In the lab, SiO2 (P42/mnm) shows an optical gap of 8.75 eV (single crystal, 290 K, optical absorption threshold). Calculations on α-cristobalite silicon(IV) oxide with G0W0@r²SCAN yield a smallest direct energy gap from single-shot GW with r²SCAN orbitals and eigenvalues of 9.60 eV and an offset of the smallest direct gap above the band gap in G0W0 starting from r2SCAN of 0.00 eV.
Calculations on Ba₅SrO₂(CO₄)₂ (C2, No. 5) with G0W0@r²SCAN yield a smallest direct energy gap from single-shot GW with r²SCAN orbitals and eigenvalues of 6.12 eV and an offset of the smallest direct gap above the band gap in G0W0 starting from r2SCAN of 0.00 eV.
Calculations on NaNO3 (P-1) (start: r²SCAN) with G0W0@r²SCAN yield a smallest direct energy gap from single-shot GW with r²SCAN orbitals and eigenvalues of 8.09 eV and an offset of the smallest direct gap above the band gap in G0W0 starting from r2SCAN of 0.16 eV.
With G0W0@r²SCAN, we obtain for CaB2S4 (I-4) (start: r²SCAN) a smallest direct energy gap from single-shot GW with r²SCAN orbitals and eigenvalues of 5.26 eV and an offset of the smallest direct gap above the band gap in G0W0 starting from r2SCAN of 0.17 eV.